First-principles data

| formula | space group | case | measured | functional | remark | result |
|---|---|---|---|---|---|---|
| monoclinic Cu7O3 | #12 | - | - | r2SCAN meta-GGA | - | formation enthalpy -0.42 eV/atom |
| monoclinic Mn3SiSe5 | #4 | - | - | r2SCAN+rVV10 | - | formation enthalpy -0.76 eV/atom |
| triclinic BaInAlSi | #2 | - | - | r2SCAN meta-GGA | - | total magnetic moment per atom 0.00 μ_B/atom |
| CrSBr | Pmmn | - | saturation moment per atom 0.9167 μB (orthorhombic layered van der Waals, single crystal, in a saturating field, magnetization) | r2SCAN+rVV10 | the magnetic order is undecided | total magnetic moment per atom 1.00 μ_B/atom |
| orthorhombic CoPO4 (cobalt(III) phosphate) | #62 | - | - | a study of an altermagnet's splitting in HSE06 (with r2SCAN+U's k-mesh correction) | from a coarse k-mesh | average altermagnetic spin splitting (HSE06) 0.017 eV |
| trigonal ZnSn2Sb2 | #156 | - | - | r2SCAN+rVV10 | - | theoretical band-gap energy 0.00 eV |
| rhombohedral Ba9Nb7O24 | #148 | - | - | a learned potential, on a structure that the potential relaxed and DFT didn't | - | volume of the MLFF-optimized structure without DFT optimization 14.37 Å³ per atom; MLIP formation energy (MLIP-relaxed structure, no DFT relaxation) -3.093 eV/atom; energy relative to competing phases from a machine-learning potential, on a geometry optimized with the potential but not with DFT 76 meV/atom |
| LiBa4MnWTeO12 | P3m1 | double counting: following, kelvin: 600 | - | PBEsol+DMFT at 600 K | - | proportion of states on the magnetic ions at the poorer edge of the DMFT band gap, defined as 0 if the gap is absent or set by a broad band 0.00 % |
| BaNi2O2 | I41/amd | - | - | r2SCAN meta-GGA | - | calculated density 5.92 g/cm3; E_hull (compound itself excluded from the hull) 262 meV/atom; E_coh per atom 4.79 eV/atom |
| tetragonal TcO2 (technetium dioxide) | #136 | - | TcO2 (P21/c): density 6.9 g/cm³ | r2SCAN meta-GGA | - | calculated density 6.50 g/cm3; E_hull (compound itself excluded from the hull) -235 meV/atom; E_coh per atom 5.64 eV/atom |
| monoclinic SrAlSbO4 | #14 | - | - | r2SCAN meta-GGA | - | calculated density 4.77 g/cm3; E_hull (compound itself excluded from the hull) 44 meV/atom; E_coh per atom 5.39 eV/atom |
| NbV5Au2 | P-4m2 | (110) surface | - | r2SCAN meta-GGA | - | specific surface energy 2.49 J m-2 |
| monoclinic ZrNbMoN5 | #14 | - | - | r2SCAN meta-GGA | - | theoretical band-gap energy 0.93 eV |
| orthorhombic LaCrMoN4 | #44 | - | - | r2SCAN meta-GGA | - | maximum local magnetic moment 2.19 μ_B; magnetic polarization J 0.00 T; magnitude of the spin polarisation P at the Fermi energy 0.00 %; energy gain of the FM state over the most stable alternative spin configuration -68.4 meV per magnetic atom |
| Lu2RuO6 | P-1 | - | - | HSE06 hybrid DFT | - | atomic volume 12.3 Å³ per atom |
| orthorhombic ZnRh2SiS6 | #74 | - | - | PET-MAD, harmonic, on a structure that the potential relaxed and DFT didn't | - | lowest Γ-point optical phonon frequency from a machine-learned potential (negative if imaginary) 80 cm-1; highest Γ-point phonon frequency without LO-TO splitting (machine-learning potential) 423 cm-1; phonon ω_min over cell-doubling q (ML potential, < 0 if imaginary) 41 cm-1; wavenumber of the largest imaginary mode from a machine-learned force field (written as negative, 0 if absent) 0 cm-1; maximum phonon frequency (machine-learning potential) 426 cm-1; first moment of the normalised phonon DOS from a machine-learned potential 252 cm-1 |
| monoclinic BaMg2In2N4 | #12 | - | - | r2SCAN meta-GGA | - | formation enthalpy -0.52 eV/atom |
| RbKAgO(NO3) | P4 | - | - | r2SCAN meta-GGA | - | total magnetic moment per atom 0.00 μ_B/atom |
| orthorhombic SrSm2O4 (strontium samarium oxide) | #62 | - | - | r2SCANh | 4f levels left out | theoretical smallest direct gap 4.80 eV; theoretical energy gap including spin-orbit interaction 4.78 eV |
| MnPt2AsF3 | P-1 | - | - | r2SCAN+rVV10 | - | atomic volume 15.6 Å³ per atom |
| trigonal CaCo2N2 | #164 | - | - | r2SCAN meta-GGA | - | theoretical band-gap energy 0.00 eV |
| orthorhombic CrO2 (chromium dioxide) | #59 | (001) slab | - | r2SCAN+rVV10 | - | work function Φ 7.01 eV |
| trigonal CaAl2C2 | #164 | - | - | r2SCAN meta-GGA | - | compression modulus 132 GPa |
| orthorhombic Cr3GeC | #63 | - | - | DFT (PBEsol) | - | modulus of rigidity (G) 117 GPa; Young's modulus (Y) 298 GPa |
| MnGeO2(BO3) | P21/c | - | - | r2SCAN+U | - | formation enthalpy -2.08 eV/atom |
| triclinic Ag11Mg11Fe3AlO3F39 | #1 | - | - | r2SCAN meta-GGA | - | formation enthalpy -2.72 eV/atom |
| cubic Ti4Cu8Al3Sn | #221 | - | - | r2SCAN meta-GGA | - | modulus of rigidity (G) 57 GPa; Young's modulus (Y) 151 GPa |
| orthorhombic Mg2CrBi | #65 | - | - | r2SCAN+rVV10 | - | calculated density 5.88 g/cm3; E_hull (compound itself excluded from the hull) 69 meV/atom; E_coh per atom 2.61 eV/atom; Fermi-level density of states 0.19 per eV per atom |
| rhombohedral Be3B6C2(01-15) | #167 | - | - | r2SCAN meta-GGA | perhaps lowered by a distortion | specific surface energy 0.35 J m-2 |
| orthorhombic HfZr2Se4 | #58 | compare: mixture | - | LDA against the same mixture relaxed again | - | LDA decomposition energy (compound minus competing-phase mixture) 37 meV/atom |
| triclinic Au2WSiTe5 | #2 | - | - | r2SCAN+rVV10 | - | atomic volume 27.6 Å³ per atom |
| rhombohedral ScTaMn4 | #160 | - | - | r2SCAN meta-GGA | - | formation enthalpy -0.04 eV/atom |